{"compound": "ClO2", "space_group": "P-1", "method": "r2SCAN+D4", "computed band gap [eV]": 0.69}
{"compound": "NaZn(CO3)(OH)", "space_group": "Pc", "method": "DD-r2SCANH with spin-orbit coupling", "excess of the least direct gap over the band gap by DD-r2SCANH [eV]": 0.00}
{"compound": "CrBO3", "space_group": "Pnma", "system": "ion: Li, by: interstitial", "method": "the learned potential PET-OMat (on structures that it relaxed and DFT didn't)", "migration barrier for interstitial Li, by a learned potential [eV]": 1.61, "migration barrier for interstitial Li in all three directions, by a learned potential [eV]": 2.42}
{"compound": "AgMgCe", "space_group": "P-62m", "method": "DFT (PBE)", "largest atomic moment [μB]": 0.90, "magnetisation [T]": 0.00, "size of the spin polarisation at Fermi level [%]": 0.0, "lead of parallel spins over the best other order [meV per magnetic atom]": -9}
{"compound": "Ca2AsI", "space_group": "R-3m", "method": "r2SCAN+rVV10", "volume [Å³ per atom]": 30.4, "experiment": "volume = 31.10 Å³/atom (diffraction)"}
{"compound": "BiKF6", "space_group": "P-31c", "method": "DFT (r2SCAN)", "density [g/cm³]": 3.94, "energy above competing phases [meV/atom]": 18, "cohesive energy [eV/atom]": 3.42}
{"compound": "ThFeP2", "space_group": "Cccm", "method": "DFT (r2SCAN)", "largest atomic moment [μB]": 2.40, "magnetisation [T]": 0.00, "size of the spin polarisation at Fermi level [%]": 0.0, "lead of parallel spins over the best other order [meV per magnetic atom]": -84.6}
{"compound": "Al5Tc2", "space_group": "C2/m", "method": "DFT (r2SCAN)", "formation energy [eV per atom]": -0.52}
{"compound": "Tm2O3", "space_group": "R-3c", "method": "DFT (r2SCAN)", "formation energy [eV per atom]": -3.95, "experiment": "Tm2O3 (body-centred cubic): formation enthalpy = -451.4 kcal/mol (298.15 K)"}
{"compound": "GaAgI4", "space_group": "Cmcm", "method": "DFT (r2SCAN)", "density [g/cm³]": 4.98, "energy above competing phases [meV/atom]": 44, "cohesive energy [eV/atom]": 2.27}
{"compound": "ordered CoSb1.25As0.75", "space_group": "P1", "method": "DFT (r2SCAN)", "formation energy [eV per atom]": -0.12}
{"compound": "Fe2Mn3Se6", "space_group": "C222", "method": "hybrid DFT (HSE06)", "computed least direct gap [eV]": 1.51}
{"compound": "VCoRb2S4", "space_group": "Fddd", "method": "r2SCAN+rVV10", "volume [Å³ per atom]": 25.9}
{"compound": "Cr2KF6", "space_group": "Cm", "method": "PBE+U", "volume [Å³ per atom]": 14.9}
{"compound": "ferroelectric CsH2AsO4", "method": "DFT (PBE)", "computed band gap [eV]": 4.01}
{"compound": "Bi2Ni3Te2", "space_group": "R-3c", "method": "DFT (r2SCAN)", "density [g/cm³]": 9.63, "energy above competing phases [meV/atom]": 162, "cohesive energy [eV/atom]": 3.26, "states at Fermi level [per eV per atom]": 0.36}
{"compound": "CuSO4·H2O", "space_group": "C2/c", "method": "r2SCAN+rVV10", "volume [Å³ per atom]": 9.5, "experiment": "CuH2SO5 (P-1): volume = 9.69 Å³/atom (100 K, diffraction)"}
{"compound": "AuCsSb", "space_group": "Cmcm", "method": "HSEsol", "volume [Å³ per atom]": 37.9}
{"compound": "Al3LiP2Se2", "space_group": "P-4m2", "method": "r2SCAN+rVV10", "magnetic moment [μB per atom]": 0.00}
{"compound": "AgPN2", "space_group": "I-42d", "method": "DFT (r2SCAN)", "formation energy [eV per atom]": -0.13}
{"compound": "Mn3Cs4F12", "space_group": "P2/m", "method": "r2SCAN+U", "volume [Å³ per atom]": 19.3}
{"compound": "PtOs2ReTi4", "space_group": "I4/mmm", "method": "DFT (PBE)", "magnetic moment [μB per atom]": 0.00}
{"compound": "Tl2Na5Cl7", "space_group": "Cmmm", "method": "r2SCAN+rVV10", "formation energy [eV per atom]": -1.84}
{"compound": "CdHo2S4", "space_group": "Fd-3m", "method": "GW (G₀W₀@r2SCAN)", "remark": "4f levels left out", "computed band gap [eV]": 2.70}
{"compound": "K4Au3F13", "space_group": "P4/m", "method": "DFT (r2SCAN)", "computed band gap [eV]": 1.73}
{"compound": "MnMgS2", "space_group": "Pnnm", "method": "DFT (r2SCAN)", "largest atomic moment [μB]": 4.32, "magnetisation [T]": 0.00, "lead of parallel spins over the best other order [meV per magnetic atom]": -94}
{"compound": "ThBaAs2", "space_group": "R-3m", "method": "r2SCAN+rVV10", "volume [Å³ per atom]": 31.6}
{"compound": "Ti2CsTe3", "space_group": "P4/mmm", "method": "DFT (r2SCAN)", "volume [Å³ per atom]": 35.3}
{"compound": "FeLiSi", "space_group": "P21/m", "method": "DFT (r2SCAN)", "largest atomic moment [μB]": 2.26, "magnetisation [T]": 0.00, "size of the spin polarisation at Fermi level [%]": 0.0, "lead of parallel spins over the best other order [meV per magnetic atom]": -38}
{"compound": "PdHfGe", "space_group": "P63mc", "method": "DFT (r2SCAN)", "bulk modulus [GPa]": 146}
{"compound": "Sn3Pd3Sc2", "space_group": "P63/mcm", "method": "DFT (r2SCAN)", "formation energy [eV per atom]": -0.68}
{"compound": "TiMgSrO4", "space_group": "P4mm", "method": "DFT (r2SCAN)", "density [g/cm³]": 4.34, "energy above competing phases [meV/atom]": 103, "cohesive energy [eV/atom]": 6.01}